Computed values

Q: What does WC give for Au4Mo [No. 12]?
A: The electronic DOS in a window of about ±0.4 eV centered on the Fermi energy is 0.792 states/eV per atom and the max. atomic spin moment ms is 1.429 μ_B.

Q: What does PBEsol give for NiPtCo3Fe5 [No. 99] (remark: doubtful)?
A: The magnetic moment per atom is 1.95 μ_B/atom.

Q: What does r2SCAN+SOC give for YSiGe [No. 187] (P-6m2 order with 33% unlike pairs)?
A: The mean atomic volume is 20.4 Å^3/atom.

Q: What does vdW-DF2 give for TiSc3N2 [No. 194] (at 6 GPa)?
A: The theoretical electronic band gap is 0.00 eV.

Task: estimate the r2SCAN result for triclinic copper(II) tungstate (at 6 GPa) (remark: doubtful: the cell's symmetry or starting geometry may have kept it from a lower structure).
Answer: electronic DOS in a window of about ±0.4 eV centered on the Fermi energy 0.564 states/eV per atom

Task: estimate the r2SCAN result for In3BP4 [No. 44] (+1.2% biaxial strain in the (001) plane).
Answer: length of lattice vector a 3.871 Å, cell length b 12.10 Å, c-axis lattice parameter 7.930 Å, D_calc 4.287 g/cm^3, mean NN distance 2.302 Å and shortest center-to-vertex distance in the P coordination polyhedron 1.786 Å

Q: What does PBEsol give for AgBGeS4 [I-4]?
A: The mean atomic volume is 19.4 Å^3/atom.

Q: What does MACE-MPA-0 (machine-learned potential) give for TiBaH4 [No. 166]?
A: The mean atomic volume is 12.0 Å^3/atom.

Task: estimate the r2SCAN result for HfCrNb2C4 [C2/m] (spins alternating (001) planes) (remark: doubtful: it includes the strain energy of another functional's geometry).
Answer: ΔE vs. ferromagnetic start 72.93 meV per Cr atom

Q: What does r2SCAN give for HfY5N6 [No. 12]?
A: The mean atomic volume is 14.0 Å^3/atom.

Task: estimate the r2SCAN result for MgFe2O4 (magnesium ferrite) [No. 74].
Answer: modulus of rigidity (Hill average) 82.34 GPa, Young's modulus (Voigt–Reuss–Hill average) 214.9 GPa, max. atomic spin moment ms 3.919 μ_B, Poisson's ratio (Voigt–Reuss–Hill average) 0.305 and longitudinal wave velocity of the polycrystalline aggregate 8.010 km/s
Measurements on MgFe2O4 (alloy, Fd-3m) find a shear modulus of 80.1 GPa (ultrasonics at 300 MPa). Measurements on MgFe2O4 (spinel, Fd-3m) find an ordered moment of 3.89 μB (for Fe, Fe3+ on tetrahedral A site, 14 mol% Mg on A sites, neutron diffraction).

Task: estimate the rSCAN result for SrHfO3 (strontium hafnium oxide) [No. 63] (remark: doubtful: it includes the strain energy of another functional's geometry).
Answer: heat of formation -3.76 eV per atom
When SrHfO3 (Pnma) is measured, the formation enthalpy is -426.26 kcal/mol (298 K).

Task: estimate the PBEsol result for B7NP3As3 [No. 160].
Answer: mean atomic volume 11.7 Å^3/atom

Q: What does rVV10 give for CaH2Te2 [No. 164]?
A: The mean atomic volume is 27.2 Å^3/atom.

Task: estimate the PBEsol result for rock-salt yttrium monocarbide.
Answer: heat of formation -0.01 eV per atom

Task: estimate the PET-MAD-S 1.6 (machine-learned potential) result for PtAuPd6 [No. 123].
Answer: mean atomic volume 15.3 Å^3/atom

Task: estimate the r2SCAN result for Pd5Ag4 [C2/m].
Answer: mean distance between the silver site and the 12 closest atoms 2.827 Å

Q: What does LDA give for La2GaTe [Cmcm]?
A: The electronic DOS in a window of about ±0.2 eV centered on the Fermi energy is 0.807 states/eV per atom.

Q: What does PBEsol give for MgNa2H4 [No. 139] (remark: doubtful)?
A: The average electron effective mass is 0.57 mₑ.

Q: What does WC give for MgCa2S3 [No. 164]?
A: The single-crystal elastic constant C13 is 40.75 GPa, the single-crystal elastic constant C33 is 115.1 GPa, the single-crystal elastic constant C44 is 49.90 GPa, the Poisson's ratio (Voigt–Reuss–Hill average) is 0.229, the longitudinal wave velocity of the polycrystalline aggregate is 6.796 km/s and the transverse acoustic velocity vT in polycrystalline form is 4.028 km/s.

Task: estimate the r2SCAN result for Mg4Zn3O7 [R-3m] (at 4 GPa).
Answer: theoretical smallest direct gap 3.234 eV

Q: What does PET-OMat-S (machine-learned potential) give for SbAl2B2As5 [R3m]?
A: The lowest zone-center optical phonon frequency (negative if imaginary) is 16.64 cm-1.

Task: estimate the LDA result for Ag3Sr [No. 166].
Answer: electronic DOS in a window of about ±0.2 eV centered on the Fermi energy 0.364 states/eV per atom and Fermi velocity averaged over the Fermi surface 8.480 10⁵ m/s

Q: What does r2SCAN give for Al2CuNiCo [No. 156] (at 3 GPa)?
A: The mean atomic volume is 12.7 Å^3/atom.

Task: estimate the PBEsol result for Heusler GaCo2Ti.
Answer: electronic DOS in a window of about ±0.2 eV centered on the Fermi energy 0.519 states/eV per atom, Fermi velocity averaged over the Fermi surface 2.766 10⁵ m/s, spin polarisation of the electronic states near the Fermi level 56.85 %, modulus of rigidity (Hill average) 90.78 GPa, Young's modulus (Voigt–Reuss–Hill average) 237.3 GPa and single-crystal elastic constant C11 278.9 GPa

Task: estimate the PET-MAD-S 1.6 (machine-learned potential) result for Ga7N5P2 [No. 119].
Answer: lowest zone-center optical phonon frequency (negative if imaginary) 68.93 cm-1

Task: estimate the HSEsol result for Ta3O8 [No. 51] (-1.5% uniaxial strain along [010]).
Answer: theoretical electronic band gap 0.00 eV

Q: What does r2SCAN-L give for ScPd6Pb2 [P-62m]?
A: The mean atomic volume is 18.1 Å^3/atom.

Q: What does rev-vdW-DF2 give for Ge4S3Se [No. 25]?
A: The heat of formation is -0.32 eV per atom.

Task: estimate the r2SCAN result for Cu7Rh [No. 225] (-1% biaxial strain in the (001) plane).
Answer: electronic DOS in a window of about ±0.2 eV centered on the Fermi energy 0.429 states/eV per atom, total energy per atom referenced to zero strain 1.103 meV atom⁻¹ and average of the two in-plane principal stresses (tension taken as positive) -1.587 GPa

Task: estimate the r2SCAN+D3(BJ) result for TaHfTeSSe2 [No. 12].
Answer: mean atomic volume 24.5 Å^3/atom

Q: What does r2SCAN+rVV10 give for InCaNaF6 [No. 143] (remark: doubtful: it includes the strain energy of another functional's geometry)?
A: The heat of formation is -3.40 eV per atom.